Simulation summary

strontium hafnate (SrHfO3) in Pnma
functional: r²SCAN0
formation energy: -3.69 eV per atom
experiment: formation enthalpy -426.26 kcal/mol (298 K)

Ti5N6 in P-4m2
functional: r2SCAN
density: 4.58 g/cm³
energy above competing phases: 88 meV/atom
cohesive energy: 6.46 eV/atom
states at Fermi level: 0.33 per eV per atom

OsHf15O32(0 1 -1) surface in P1
functional: r2SCAN
surface energy: 1.22 J/m²

Cu2O in I4/mmm
functional: r2SCAN
net magnetic moment: 0.00 μB per atom

ScPt6Bi2 in I4mm
functional: r2SCAN
shear modulus: 43 GPa
Young's modulus: 116 GPa

ordered Cd0.2Zn0.8S in P3m1
functional: G0W0 with spin-orbit coupling
calculated band gap: 2.83 eV
experiment: Cd0.2Zn0.8S (alloy, F-43m): band gap 3.25 eV (film, 190 nm, optical absorption)

pseudowollastonite-type strontium metasilicate(1 0 -1) surface
functional: r²SCAN+rVV10
semilocal ionisation energy: 7.24 eV
semilocal electron affinity: 1.99 eV

NiSb2O4 in P42/mbc
functional: r²SCAN+U
shear modulus: 22 GPa
Young's modulus: 59 GPa

WKO3F in P-6
functional: r2SCAN
net magnetic moment: 0.00 μB per atom

BiSc2SbO6 in R3
functional: HSE06
calculated least direct gap: 4.40 eV
calculated band gap with spin-orbit coupling: 4.14 eV

Ti2Hf2Na2O9 in P-3c1
functional: r2SCAN
net magnetic moment: 0.00 μB per atom

Al7In5N7 in Cm
functional: r2SCAN
volume: 14.7 Å³ per atom

ScCu2YTe4 in P2/m, spin polarization neglected
functional: HSEsol
volume: 26.6 Å³ per atom

lithium copper vanadate (LiCuVO4) in Imma
functional: r2SCAN
net magnetic moment: 0.00 μB per atom
experiment: saturation moment per atom 0.1643 μB (single crystal, in a saturating field, along c, 1.3 K, pulsed-field magnetisation)

Au4Ru3V9(0 0 1) surface in P4mm
functional: r2SCAN
surface energy: 1.16 J/m²

lanthanum dioxymonocyanamide (La2O2(CN2)) in P-3m1, (10-11) facet
functional: band alignment in G0W0 (on r²SCAN's bands)
ionisation energy by G0W0 at the most stable face: 6.57 eV
electron affinity by G0W0 at the most stable face: 0.86 eV